Calculated properties

revPBE0 gives NaLiMgZrSe₄ (space group P2/m, monoclinic) (-1% strain applied along the [100] axis) a calculated lowest direct band-gap energy E_dir of 2.036 eV.

Measurements on CdSe (F-43m) find a band gap of 1.7 eV (zincblende, 300 K). SCAN predicts that sphalerite-type cadmium selenide has a calculated lowest direct band-gap energy E_dir of 0.950 eV.

In the lab, unstrained MgTe (F-43m) shows a band gap of 3.5 eV (quoted in the Experimental column of Table 1). GW (G0W0 from PBE) predicts that magnesium telluride (MgTe) (space group F-43m, cubic) ((110) biaxial strain, ε∥ = +1%, ε⊥ = 0) has a calculated lowest direct band-gap energy E_dir of 3.571 eV.

HSE06+D3(BJ) gives C₂₆H₁₆Te₂ (space group P2/c, monoclinic) a calculated lowest direct band-gap energy E_dir of 2.978 eV and a directional harmonic mean hole mass ⟨1/mh*⟩⁻¹ of 2.115 m_0.

PBEsol predicts that BaPbTi₂O₆ (space group Amm2, orthorhombic) has a calculated lowest direct band-gap energy E_dir of 2.389 eV.

TASK predicts that ordered Ba₁.₅Sr₀.₅PbO₄ (space group Amm2, orthorhombic) (cell parameters taken from Ba₃SrSn₂O₈) has a calculated lowest direct band-gap energy E_dir of 2.188 eV.

HISS gives CI₂Se₄ (space group Pna2₁, orthorhombic) (at a pressure of 4 GPa) a calculated lowest direct band-gap energy E_dir of 2.431 eV and a directional harmonic mean hole mass ⟨1/mh*⟩⁻¹ of 1.377 m_0.

PBEsol gives CsCoS₂ (space group R3m, rhombohedral) a calculated lowest direct band-gap energy E_dir of 0.874 eV.

In experiments on ZnTe (zinc blende, F-43m), the band gap is 2.25 eV. HSE06@PBE gives zinc telluride (ZnTe) (space group P6₃mc, hexagonal) a calculated lowest direct band-gap energy E_dir of 2.108 eV.

HSE06 predicts that Yb₆O₆SeS₂ (space group P-31m, trigonal) (remark: 4f levels left out) has a calculated lowest direct band-gap energy E_dir of 3.795 eV.

HSE06 gives CdSn₄Se₅ (space group I4/m, tetragonal) (-1.5% biaxial strain parallel to (001)) a calculated lowest direct band-gap energy E_dir of 0.354 eV.

DD-RSH-CAM gives KCN₅O₂ (space group Cc, monoclinic) (-1.5% biaxial strain parallel to (001)) a calculated lowest direct band-gap energy E_dir of 6.627 eV.

SG4 gives MgGeS3 (space group Pnma) a calculated lowest direct band-gap energy E_dir of 0.541 eV.

QSGW predicts that ordered Ga₀.₅Al₀.₅P₀.₅As₀.₅ (space group P3m1, trigonal) (-1.5% biaxial strain parallel to (0001)) has a calculated lowest direct band-gap energy E_dir of 2.698 eV.

HSE06 gives Sr₂ZnPBi (space group Cmc2₁, orthorhombic) a calculated lowest direct band-gap energy E_dir of 0.298 eV.

HSE06+D3 predicts that Ag₄SeF₂ (space group I4/mmm, tetragonal) (cell parameters taken from Ag₄SF₂) has a calculated lowest direct band-gap energy E_dir of 3.314 eV.